Calculated properties

1. L12 MnNi₃: PBEsol mean atomic volume 11 A^3/atom [lab value: volume = 11.60 Å³/atom (diffraction)]
2. YLaO₃ in P2₁/m: B3LYP mean atomic volume 19 A^3/atom
3. IrLaH₆ in R3̄m: vdW-DF-cx mean atomic volume 9 A^3/atom
4. SrBaO₂ in P4/mmm: r²SCAN mean atomic volume 19 A^3/atom